Calculated properties

Task: estimate the LAK on r²SCAN geometries result for an In atom (neighbours O at 2.14, 2.14, 2.15, 2.16, 2.33 and 2.35 Å; nearest metal In at 3.17 Å; 2.94 Å from the defect) at interstitial H (charge 0; as H on metal; nearest metals Zn at 1.8 Å, Ga at 2.7 Å, Zn at 2.9 Å, In at 2.9 Å and In at 3.2 Å) in amorphous In-Ga-Zn oxide (In:Ga:Zn = 1:1:2) (remark: a learned potential made the glass; the structure isn't a minimum in HSE06; the isotropic part lacks core polarization; this form is never the stable one in HSE06).
Answer: a_iso(¹¹⁵In) -38.8 MHz, ¹¹⁵In hyperfine coupling tensor principal component (smallest in magnitude) -37.7 MHz, middle eigenvalue of the In-115 hyperfine matrix (ordered by magnitude) -38.9 MHz and A_max(¹¹⁵In) (hyperfine principal value of largest magnitude) -39.8 MHz

Q: What does rev-vdW-DF2 give for an ordered monolayer of the silanetriol C11H26O4Si (O-H* + R-Si(OH)3 → O-Si(OH)2R* + H2O, R = 11-hydroxyundecyl) on α-quartz SiO2(0001) with a surface concentration of geminal silanols of 9.7 × 10¹⁴ cm⁻² (4.87 molecules per nm², 1 per cell) (remark: this kind of calculation missed its lab check; the silanes aren't cross-linked; includes a rearrangement of the surface)?
A: The ML thickness (top atom of uncoated substrate to top atom of film, leaving out H) is 14.5 Å.

Q: What does r²SCAN ΔSCF on r²SCAN+rVV10 geometries give for a surface N atom (bonded to 2 H and Si, and to Ti of the adsorbate; donating 2 H bonds to N; level with the adsorbate-free surface's top heavy atom) beside intact adsorbed TiBr4 on β-Si3N4(0001) surface with 6.0 NH2 and 6.0 NH groups per nm² (coverage 0.67 per nm²) (remark: its lab check passed, but had no case like this)?
A: The N 1s core ionization energy (relative to the vacuum level of the surface with no adsorbate, calibrated using one experimental peak) is 402.68 eV, the N 1s BE shift from the substrate signal is 2.26 eV, the ΔBE_initial(N 1s) vs. substrate peak is 2.02 eV and the N 1s final-state shift vs. the substrate line is 0.24 eV.

Q: What does r²SCAN+rVV10 give for a free-standing (01-11) film of 6 cation layers cut from hexagonal (P-3m1) La2O3 (indexed on a 3.9 × 3.9 × 6.1 Å cell, 2×1 cell, with 5 HF taken up on each face per 55 Å² cell) (remark: not checked against measurements)?
A: The in-plane surface stress τ in the direction of the 7.86 Å cell vector (positive in tension) is 0.15 N/m, the in-plane surface stress normal to the 7.86 Å lattice vector (positive = tensile) is -0.83 N/m and the shear surface stress along the 7.86 Å cell edge (absolute value) is 0.13 N/m.

Task: estimate the transition-state theory on optB88-vdW//r²SCAN+rVV10 result for the reaction Ta(NtBu)(NMe2)3 → Ta(NtBu)(NMe2)2* + NMe2* (Ta(NtBu)(NMe2)3 = (tert-butylimido)tris(dimethylamido)tantalum) on clean ruthenium (0001) surface (1.01 nm² cell, gas at 10 Pa) (remark: r2SCAN+rVV10 missed its lab check on sticking probabilities; crowded by its periodic images; the product can fall back, so it assumes a further step that takes 1 s).
Answer: log₁₀ of the net reaction rate per surface site (s⁻¹) at 150 °C, side reactions ignored 4.1, log₁₀ of the net reaction rate per surface site (s⁻¹) at 250 °C, side reactions ignored 3.8, log₁₀ of the net reaction rate per surface site (s⁻¹) at 350 °C, side reactions ignored 3.5 and log₁₀ of the net reaction rate per surface site (s⁻¹) at 450 °C, side reactions ignored 3.2

Q: What does HSE06 hybrid DFT give for an O vacancy in the near-interface region of SiO2 on polar-face 4H-SiC (4.3 Å into the amorphous SiO2 from interface 2, the C face, (000-1), of 4H-SiC against SiO2, at a site bonded to 2 Si) (remark: one site in one model)?
A: The total spin magnetisation in charge state 0 is 0.00 μ_B and the shortest Si···Si separation across the vacancy, charge state 0 is 2.49 Å.

Q: What does GGA-PBEsol give for Zn/Hf co-substituted wurtzite AlN with cation-site fractions of 4.17% Zn and 4.17% Hf (stress-free, one quasi-random Al44Zn2Hf2N48 cell, single domain) (remark: not checked against measurements)?
A: The piezoelectric coefficient e33 is 1.70 C/m2, the piezoelectric coefficient e31 is -0.65 C/m2, the piezoelectric coefficient e15 is -0.34 C/m2 and the e31,f is -1.24 C/m2.

Q: What does rev-vdW-DF2 give for AlH(N(CH3)3) surface species on Al/Ir-terminated IrAl(110) (remark: a bond is so stretched that an adsorbate may be little more than its pieces)?
A: The sum of net atomic Bader charges over the adsorbate is 1.51 e, the change in work function due to adsorption of one adsorbate per 1.02 nm² is -2.49 eV and the harmonic ν_max of the adsorbate is 3040 cm-1.

Task: estimate the ωB97M-V//ωB97X-D3(BJ) result for the ionizing electron–Ru(PH3) collision yielding PH3⁺ + Ru + 2e in the gas phase (remark: not checked against measurements; a species has a lower, rearranged form; an atom's spin-orbit lowering may be too small).
Answer: thermochemical reaction threshold ΔE(0 K) 11.10 eV

Q: What does r2SCAN meta-GGA give for the Sc-Ag-Sn compound ScAgSn (P-62m, hexagonal)?
A: The cell parameter a is 7.156 Å and the c is 4.325 Å.
Measurements on it find a = 7.082, c = 4.339 Å (293 K, diffraction).

Q: What does HSE06 on r²SCAN geometries give for an O atom (bonded to 2 Ga and 1 Zn; 3.10 Å from the defect) at an O vacancy holding two H (charge +2; as one H on metal and a hydroxyl; the missing O was bonded to 3 Ga; nearest metals Ga at 1.6 Å, Ga at 2.0 Å, Ga at 2.7 Å, Ga at 3.4 Å and Ga at 3.4 Å) in amorphous Ga-Zn-O with Ga:Zn = 2:1 (remark: such values missed their lab check; a learned potential made the glass; includes a lasting rearrangement of the glass)?
A: The ¹⁷O quadrupolar coupling constant C_Q is 5.87 MHz.

Task: estimate the r²SCAN-D4//ωB97X-D3(BJ) result for gaseous AlCl2(NHMe) (name: dichloro(methylamido)aluminium) (remark: this method's mean absolute error is over its lab check's limit).
Answer: first vertical ionization energy 9.25 eV

Q: What does RPBE+D4 give for interfacial Al in the Cu(111)/two-layer graphene coincidence supercell (one solute atom per 0.66 nm², matched at 12:13 surface cells, rotated by 16.1°, graphene strained by -1.5% and -1.5%) (remark: the same calculation in r2SCAN missed its lab check; an idealized interface, with no sites tried inside the graphene)?
A: The Rice-Wang change in work of separation per solute atom, solute on the Cu fracture surface (negative if embrittling) is -0.13 eV.

Task: estimate the HSE06 on r²SCAN geometries result for a Zn atom (bonded to 5 O; to 4 O without the defect; 3.24 Å from the defect) at an O vacancy (charge 0; the missing O was bonded to 4 In; nearest metals In at 1.7 Å, In at 1.9 Å, In at 2.1 Å, In at 2.6 Å and Zn at 3.2 Å) in a-InGaZnO (In:Ga:Zn = 5:1:3) (remark: such values missed their lab check; a learned potential made the glass; it may ionize in a larger cell).
Answer: nuclear quadrupole coupling constant C_Q of ⁶⁷Zn 8.6 MHz

Q: What does r²SCAN ΔSCF on r²SCAN+rVV10 geometries give for an S atom (in C2H5S; bonded to C, and to Zr of the surface; accepting 2 H bonds from O) of reacted EtSH (split into C2H5S (on Zr) and H (on O)) on hydroxylated monoclinic ZrO2(-111), with 4.5 bridging OH per nm² (coverage 0.75 per nm²) (remark: its lab check passed, but had no case like this; other products may be lower)?
A: The S 2p3/2 core ionization energy (relative to the vacuum level of the surface with no adsorbate, calibrated using one experimental peak) is 166.01 eV.

Q: What does r2SCAN meta-GGA give for a nearest-neighbor F_N–O_N pair in wurtzite GaN (P63mc, hexagonal) (charge +1) (remark: such values missed their lab check, which had only other elements)?
A: The initial-state Ga 2p BE shift vs. pristine bulk (one atom, 4.7 Å from defect center) is 0.33 eV.

Q: What does transition-state theory with Eckart tunneling on PBE0-D3(BJ)//ωB97X-D3(BJ) give for the gas-phase insertion SiH2I2 + SiCl2 → SiHCl2SiHI2 (remark: the same calculation in ωB97M-V missed its lab check on rates; may be far slower at low pressure)?
A: The base-10 logarithm of the limiting high-pressure rate constant k∞ in cm³ molecule⁻¹ s⁻¹ at 100 °C is -20.6, the base-10 logarithm of the limiting high-pressure rate constant k∞ in cm³ molecule⁻¹ s⁻¹ at 200 °C is -19.5, the base-10 logarithm of the limiting high-pressure rate constant k∞ in cm³ molecule⁻¹ s⁻¹ at 300 °C is -18.7 and the base-10 logarithm of the limiting high-pressure rate constant k∞ in cm³ molecule⁻¹ s⁻¹ at 400 °C is -18.1.

Q: What does ωB97M-V//ωB97X-D3(BJ) give for gaseous CuH2⁺ (rearranged, cation of: copper dihydride)?
A: The spin degeneracy of the electronic ground state is 1.

Q: What does HSE06 hybrid DFT give for a S_Ge center in α-Ge (at the measured lattice, charge +2, Td symmetry, atom: the defect's S, with 4 Ge as neighbours)?
A: The ωE (stiffest axis, all other atoms clamped, 64-site cell, 1 k-point) is 228 cm-1.

Q: What does ωB97M-V/SMD//B3LYP-D4 give for the aqueous cleavage of the Ti-N bond of Ti(NH2)3-NHTi(NH2)3 (a cluster model of a nitrogen-rich nitride of Ti) by water (3 further explicit waters, in pure water, hydrolysis) (remark: this method missed its lab check; includes the metal's uptake of water; the metal may hold too few waters; forms with a further bridge, which can be much lower, were left out)?
A: The ΔG(separated reactants → reactant complex) at 25 °C is -334.5 kJ/mol, the Gibbs free energy of activation for Ti–N bond cleavage at 25 °C relative to the separated reactants is -301.7 kJ/mol and the Gibbs energy ΔG of the post-reactive complex relative to the reactants at infinite separation (25 °C) is -369.9 kJ/mol.

Task: estimate the rev-vdW-DF2 on r²SCAN+rVV10 geometries result for Co adatom on a free-standing 1T-TiS2 monolayer containing a single top-layer S vacancy (remark: not checked against measurements).
Answer: ΔE‡ for downward passage through the sheet, relative to the landing site on the upper face 1.72 eV, out-of-plane diffusion barrier across the sheet from the bottom side, from the landing site 1.98 eV and barrier to cross the sheet from its most stable binding site 2.28 eV

Q: What does GGA-PBEsol give for a Rh_Al center in Al (Fm-3m, cubic) (remark: this method missed its lab check)?
A: The hydrostatic strain-induced shift in formation energy at ΔV/V = -1.5% is -71 meV, the hydrostatic strain-induced shift in formation energy at ΔV/V = +1.5% is 73 meV, the formation energy relative to the unstrained crystal at -2% biaxial strain in the (111) plane is -82 meV, the formation energy relative to the unstrained crystal at +2% biaxial strain in the (111) plane is 112 meV, the change in defect formation energy at -1% strain under uniaxial stress along [100] is -9 meV and the change in defect formation energy at +1% strain under uniaxial stress along [100] is 22 meV.

Q: What does B2GP-PLYP-D3(BJ)//ωB97X-D3(BJ) give for the gas-phase dissociative electron attachment e⁻ + Co(EtCp)H → Co(EtCp)⁻ + H (remark: not checked against measurements)?
A: The thermochemical reaction threshold ΔE(0 K) is 1.88 eV.

Q: What does r²SCAN + T-matrix and Boltzmann transport give for a Cd_C center in beta-SiC (charge +1, 3 unpaired electrons, no free-carrier scattering, 1e20 defects/cm³) (remark: this method missed its lab check on dopants that give free carriers; leaves out scattering by the defect's spin or reorientation)?
A: The mean phonon-defect scattering rate τ⁻¹ at 2 THz from the mass perturbation VM alone is 1.1 ns⁻¹, the mean phonon-defect scattering rate τ⁻¹ at 3 THz from the mass perturbation VM alone is 8.6 ns⁻¹, the mean phonon-defect scattering rate τ⁻¹ at 4 THz from the mass perturbation VM alone is 62 ns⁻¹, the mean phonon-defect scattering rate τ⁻¹ at 6 THz from the mass perturbation VM alone is 330 ns⁻¹, the mean phonon-defect scattering rate τ⁻¹ at 8 THz from the mass perturbation VM alone is 86 ns⁻¹ and the mean phonon-defect scattering rate τ⁻¹ at 12 THz from the mass perturbation VM alone is 72 ns⁻¹.